formula & space group & system & method & remark & result & observed \\
\hline
Cs2PtI6 & Fm-3m & on the lattice of Rb2PtI6 & DFT (r2SCAN) & - & computed E$_{gap}$ 0.6 eV & unstrained Cs2PtI6 (Fm-3m): band gap 1.3 eV (powder, experimental gap) \\
zinc-blende aluminum nitride & - & - & AM05 & - & compression modulus 201 GPa & AlN (wurtzite, P63mc): bulk modulus 210 GPa (300 K, adiabatic, derived from single-crystal stiffnesses) \\
Na3Cr3GeO8 & P2/m & +2% uniaxial strain along [010] & PW91 & - & computed E$_{gap}$ 1.7 eV & - \\
orthorhombic Zr$_{2}$NiZnGe$_{2}$ & Immm & (010) in-plane biaxial strain of -2.4% & DFT (PBE) & - & mean atomic volume 16 A^3/atom & - \\
InAlPAs & R3m & +4.5% shear strain between [1-100] and [0001] & DFT (PBEsol) & - & computed E$_{gap}$ 0.5 eV & - \\
InTe & - & sheet & DFT (LDA) & without LO-TO splitting & highest optical phonon frequency at Γ 212 cm⁻¹ & - \\
cubic Li$_{4}$FeF$_{7}$ & F$\bar{4}$3m & - & DFT (PBE) & - & magnetic moment per atom 0.4 μ_B/atom & - \\
tetragonal RuCoAl & I4mm & - & PET-OMat-S (machine-learned potential) & without LO-TO splitting & highest optical phonon frequency at Γ 332 cm⁻¹ & - \\